crystal  symmetry  case  method  remark  result  measured
Pd₄GeHf  P6̄m2, no. 187  -  SevenNet-l3i5 (machine-learned potential)  -  wavenumber of the lowest-lying optical phonon at the Brillouin zone centre (negative if imaginary) -37.57 cm⁻¹  -
trigonal Te  -  -  r2SCAN+rVV10  -  wavenumber of the lowest-lying optical phonon at the Brillouin zone centre (negative if imaginary) 87.67 cm⁻¹  -
ordered InSe₀.₇₅S₀.₂₅  P3m1, no. 156  -  PBE+D3(BJ)  -  wavenumber of the lowest-lying optical phonon at the Brillouin zone centre (negative if imaginary) 20.65 cm⁻¹  -
CuCd  Pm-3m  +1% biaxial strain in the (001) plane  GGA-PBEsol  -  wavenumber of the lowest-lying optical phonon at the Brillouin zone centre (negative if imaginary) 163.5 cm⁻¹  -
ScGa₃O₆  P3̄m1, no. 164  -  GGA-PBE  -  wavenumber of the lowest-lying optical phonon at the Brillouin zone centre (negative if imaginary) 95.10 cm⁻¹  -
ScGaO₃  Pm3̄m, no. 221  -  MACE-MPA-0+D3(BJ) (machine-learned potential)  -  wavenumber of the lowest-lying optical phonon at the Brillouin zone centre (negative if imaginary) -321.5 cm⁻¹  -
Hg₂Mg₄Se₃Te₃  P3m1, no. 156  -  GGA-PBEsol  -  wavenumber of the lowest-lying optical phonon at the Brillouin zone centre (negative if imaginary) 17.89 cm⁻¹  -
SrTiO₃  R3m, no. 160  +0.75% isotropic strain within the (112̄0) plane  GGA-PBE  -  wavenumber of the lowest-lying optical phonon at the Brillouin zone centre (negative if imaginary) 106.1 cm⁻¹; average electronic part of the relative permittivity 5.779; isotropically averaged refractive index n(λ → ∞) 2.404  unstrained SrTiO3 (Pm-3m): refractive index = 2.3853 (at 640 nm); unstrained SrTiO3 (perovskite, Pm-3m): electronic permittivity = 5.2
2H-AlP  -  uniaxial strain ε = +2% along [11̄00]  PBEsol+D3(BJ)  -  wavenumber of the lowest-lying optical phonon at the Brillouin zone centre (negative if imaginary) 94.27 cm⁻¹; average electronic part of the relative permittivity 8.410; isotropically averaged refractive index n(λ → ∞) 2.900  unstrained AlP (F-43m): electronic permittivity = 7.54; unstrained AlP (zincblende, F-43m): refractive index = 3 (at 500 nm)
Sn₃CGe₂  I4̄m2, no. 119  -  PET-OMat-S (machine-learned potential)  -  wavenumber of the lowest-lying optical phonon at the Brillouin zone centre (negative if imaginary) 46.55 cm⁻¹  -
CdHg₃S₃Te  P3m1, no. 156  -  GGA-PBEsol  -  wavenumber of the lowest-lying optical phonon at the Brillouin zone centre (negative if imaginary) 15.09 cm⁻¹  -
ZrNb₂Mo₃Co₇  R3m, no. 160  -  SevenNet-l3i5 (machine-learned potential)  -  wavenumber of the lowest-lying optical phonon at the Brillouin zone centre (negative if imaginary) 81.82 cm⁻¹  -
LiC6  P6/mmm  +1.5% biaxial strain in the (0001) plane  PET-OMAD-S (machine-learned potential)  -  wavenumber of the lowest-lying optical phonon at the Brillouin zone centre (negative if imaginary) 332.8 cm⁻¹  -
CsCl-type FeRh  -  -1.5% isotropic strain within the (001) plane  PET-OMat-S (machine-learned potential)  -  wavenumber of the lowest-lying optical phonon at the Brillouin zone centre (negative if imaginary) 190.9 cm⁻¹  -
Mg₂ZnO₃  I4/mmm, no. 139  -  GGA-PBEsol  -  wavenumber of the lowest-lying optical phonon at the Brillouin zone centre (negative if imaginary) 159.9 cm⁻¹  -
MoN  P6₃/mmc, no. 194  -2.4% isotropic strain within the (0001) plane  r²SCAN  -  wavenumber of the lowest-lying optical phonon at the Brillouin zone centre (negative if imaginary) 118.7 cm⁻¹  -
α-Mg₃Bi₂  P3̄m1, no. 164  -  r²SCAN  -  wavenumber of the lowest-lying optical phonon at the Brillouin zone centre (negative if imaginary) 57.40 cm⁻¹  -
willemite-II Si3N4  I-43d  -  GGA-PBEsol  -  wavenumber of the lowest-lying optical phonon at the Brillouin zone centre (negative if imaginary) 272.6 cm⁻¹; average electronic part of the relative permittivity 4.743; isotropically averaged refractive index n(λ → ∞) 2.178; signed birefringence (n_ε − n_ω) 0.000  Si3N4 (amorphous): electronic permittivity = 3.8, refractive index = 2.06 (at 436 nm)
RbLaAsCl  R3m, no. 160  -  PET-OMAD-S (machine-learned potential)  -  wavenumber of the lowest-lying optical phonon at the Brillouin zone centre (negative if imaginary) 67.86 cm⁻¹  -
ZrAg₂  I4/mmm, no. 139  -  GGA-PBE  -  wavenumber of the lowest-lying optical phonon at the Brillouin zone centre (negative if imaginary) 130.9 cm⁻¹  -
VW₃  Cmmm, no. 65  +2.4% isotropic strain within the (010) plane  PET-OMAD-S (machine-learned potential)  -  wavenumber of the lowest-lying optical phonon at the Brillouin zone centre (negative if imaginary) 83.88 cm⁻¹  -
C14 TaMn₂  -  +0.8% isotropic strain within the (0001) plane  CHGNet 0.3.0 (machine-learned potential)  -  wavenumber of the lowest-lying optical phonon at the Brillouin zone centre (negative if imaginary) 32.57 cm⁻¹  -
ZrGeO4  I-4m2  -  GGA-PBEsol  -  wavenumber of the lowest-lying optical phonon at the Brillouin zone centre (negative if imaginary) 153.3 cm⁻¹; average electronic part of the relative permittivity 4.423; isotropically averaged refractive index n(λ → ∞) 2.103; signed birefringence (n_ε − n_ω) 0.021  -
ZrSnSe4  P-4m2  -  PET-OMat-S (machine-learned potential)  -  wavenumber of the lowest-lying optical phonon at the Brillouin zone centre (negative if imaginary) 46.34 cm⁻¹  -
YSc₂GaN₄  I4̄m2, no. 119  -  PET-OMAD-S (machine-learned potential)  -  wavenumber of the lowest-lying optical phonon at the Brillouin zone centre (negative if imaginary) -131.8 cm⁻¹  -
Mn₂SiO₄  Fd3̄m, no. 227  -  SevenNet-l3i5 (machine-learned potential)  not the ground state  wavenumber of the lowest-lying optical phonon at the Brillouin zone centre (negative if imaginary) 62.81 cm⁻¹  -
InF3  R-3c  -  GGA-PBE  -  wavenumber of the lowest-lying optical phonon at the Brillouin zone centre (negative if imaginary) 87.85 cm⁻¹; average electronic part of the relative permittivity 2.289; isotropically averaged refractive index n(λ → ∞) 1.513; signed birefringence (n_ε − n_ω) 0.011  refractive index = 1.453 (at 589 nm)
NiSi  Pmmn, no. 59  uniaxial strain ε = -1.5% along [100]  PET-OMat-S (machine-learned potential)  -  wavenumber of the lowest-lying optical phonon at the Brillouin zone centre (negative if imaginary) 183.0 cm⁻¹  -
ordered Sc₀.₇₅Ga₀.₂₅N  P4/mmm, no. 123  keeping the Sc₃InN₄ lattice  PET-OMat-S (machine-learned potential)  -  wavenumber of the lowest-lying optical phonon at the Brillouin zone centre (negative if imaginary) -120.7 cm⁻¹  -
Al₃P₂As  P3m1, no. 156  -  r2SCAN+rVV10  -  wavenumber of the lowest-lying optical phonon at the Brillouin zone centre (negative if imaginary) 82.46 cm⁻¹  -
half-Heusler TiPtSn  F4̄3m, no. 216  (001)-plane biaxial strain: +3%, cell clamped out of plane  GGA-PBEsol  -  wavenumber of the lowest-lying optical phonon at the Brillouin zone centre (negative if imaginary) 163.6 cm⁻¹  -
perovskite KMgF₃  Pm3̄m, no. 221  uniaxial strain ε = -1.5% along [110]  GGA-PBEsol  -  wavenumber of the lowest-lying optical phonon at the Brillouin zone centre (negative if imaginary) 143.8 cm⁻¹; average electronic part of the relative permittivity 2.101; isotropically averaged refractive index n(λ → ∞) 1.449  unstrained KMgF3 (Pm-3m): refractive index = 1.404 (powder, at 589 nm, grain immersion); unstrained KMgF3 (cubic perovskite, Pm-3m): electronic permittivity = 2.04